Calculated properties

compound & symmetry & case & functional & result & experimental value \\
\hline
orthorhombic zinc nitride fluoride & Pna2$_1$ & - & HSE06 & net moment 0.0 μB per atom & - \\
orthorhombic Pd-Bi compound Pd$_3$Bi(100) surface & Pmma & - & r²SCAN & surface energy 1.0 J/m² & - \\
monoclinic silver pyrovanadate & C2/c & - & HSE06 & calculated least direct gap 2.87 eV; calculated band gap with spin-orbit coupling 2.63 eV & - \\
cubic rhodium silicide & P2$_1$3 & pH: 7 & a Pourbaix diagram (r²SCAN, with tabulated energies of ions and oxides) & driving force to decompose in water at pH 7 and 0 V 1.23 eV per atom; share of its atoms other than O and H that dissolve or leave as gas at pH 7 and 0 V 50 %; volume of the solids with oxygen that it turns into at pH 7 and 0 V, over its own 0.0 & - \\
orthorhombic zirconium nitride (Zr$_7$N$_8$) & Fmm2 & - & LDA & net moment 0.0 μB per atom & - \\
hexagonal Gd-Ga compound GdGa$_2$ & P6/mmm & - & r²SCAN & energy of formation -0.7 eV per atom & formation enthalpy = -218.4 kJ/mol, or -0.7545 eV/atom (high-temperature direct synthesis calorimetry) \\
monoclinic lanthanum copper oxide (La$_{15}$CuO$_{24}$) & C2 & (11-1)-oriented surface & r²SCAN & surface energy 0.8 J/m² & - \\
monoclinic titanium platinum carbide (Ti$_3$Pt$_2$C$_2$) & P2/m & - & r²SCAN & bulk modulus 218 GPa & - \\